{"formula": "P4RuSi4", "sg": "P1", "xc": "HSE06", "calculated smallest direct band-gap energy E_g,dir [eV]": 2.43}
{"formula": "K4NaNb3O10", "sg": "Cm", "xc": "HSE06", "calculated smallest direct band-gap energy E_g,dir [eV]": 4.79}
{"formula": "AlO3Rh", "sg": "R3m", "xc": "r2SCAN", "calculated smallest direct band-gap energy E_g,dir [eV]": 2.32}
{"formula": "CdO6Pb2Te", "sg": "R-3", "xc": "HSE06", "calculated smallest direct band-gap energy E_g,dir [eV]": 4.06}
{"formula": "CrF8Hg", "sg": "Cmmm", "xc": "HSE06", "calculated smallest direct band-gap energy E_g,dir [eV]": 1.18}
{"formula": "lithium molybdate (Li2MoO4)", "sg": "I-4", "xc": "HSE06", "calculated smallest direct band-gap energy E_g,dir [eV]": 5.88}
{"formula": "BrIMg", "sg": "P3m1", "xc": "HSE06", "calculated smallest direct band-gap energy E_g,dir [eV]": 4.23}
{"formula": "BiClO2Pb", "sg": "Cmcm", "xc": "HSE06", "calculated smallest direct band-gap energy E_g,dir [eV]": 3.17, "density ρ [g/cm3]": 8.08, "ΔE vs. competing phases [meV per atom]": -51, "experiment": "optical gap = 2.45 eV (at an unstated temperature, by diffuse reflectance, on a powder), density = 8.16 g/cm³ (perite)"}
{"formula": "lead chloride (PbCl2)", "sg": "Fm-3m", "xc": "r2SCAN", "calculated smallest direct band-gap energy E_g,dir [eV]": 4.45, "experiment": "PbCl2 (Pnma): band gap = 4.86 eV (probably a direct gap, at an unstated temperature, from optical spectra, on microcrystals embedded in NaCl)"}
{"formula": "ClF13P2Sr2", "sg": "C2", "xc": "HSE06", "calculated smallest direct band-gap energy E_g,dir [eV]": 7.97}
{"formula": "cotunnite-type barium hydride", "xc": "HSE06", "calculated smallest direct band-gap energy E_g,dir [eV]": 4.42}
{"formula": "barium zirconium sulfide (BaZrS3)", "sg": "I4/mcm", "xc": "HSE06", "calculated smallest direct band-gap energy E_g,dir [eV]": 1.84, "experiment": "BaZrS3 (Pnma): band gap = 1.92 eV (single crystal, 295 K, band-to-band photoluminescence)"}
{"formula": "ordered LiCd0.75Zn0.25P", "sg": "I-42m", "xc": "HSE06", "calculated smallest direct band-gap energy E_g,dir [eV]": 1.63}
{"formula": "potassium tetrafluorobromate (KBrF4)", "sg": "I4/mcm", "xc": "HSE06", "calculated smallest direct band-gap energy E_g,dir [eV]": 5.31, "density ρ [g/cm3]": 2.94}
{"formula": "bismuth oxytelluride (Bi2O2Te)", "sg": "I4/mmm", "xc": "HSE06", "calculated smallest direct band-gap energy E_g,dir [eV]": 1.72}
{"formula": "potassium thioantimonate (K3SbS4)", "sg": "I-43m", "xc": "r2SCAN+rVV10", "calculated smallest direct band-gap energy E_g,dir [eV]": 2.67}
{"formula": "HfMgN2", "sg": "I41/amd", "xc": "HSE06", "calculated smallest direct band-gap energy E_g,dir [eV]": 1.80, "density ρ [g/cm3]": 8.59}
{"formula": "Bi2ClInS4", "sg": "C2/m", "xc": "HSE06", "calculated smallest direct band-gap energy E_g,dir [eV]": 2.52}
{"formula": "B2O6RbTa", "sg": "Cm", "xc": "HSE06", "calculated smallest direct band-gap energy E_g,dir [eV]": 5.53, "calculated band gap with SOC [eV]": 5.12}
{"formula": "CuC6N4H8", "sg": "Fdd2", "xc": "HSE06", "calculated smallest direct band-gap energy E_g,dir [eV]": 4.28}
{"formula": "delafossite CuTaN2", "sg": "R-3m", "xc": "HSE06", "calculated smallest direct band-gap energy E_g,dir [eV]": 1.73}
{"formula": "AgLiSe", "sg": "F-43m", "xc": "HSE06", "calculated smallest direct band-gap energy E_g,dir [eV]": 1.20}
{"formula": "RbNbO2", "sg": "P63/mmc", "xc": "HSE06", "calculated smallest direct band-gap energy E_g,dir [eV]": 2.19}
{"formula": "CaSe2Sn", "sg": "R-3m", "xc": "HSE06", "calculated smallest direct band-gap energy E_g,dir [eV]": 1.46}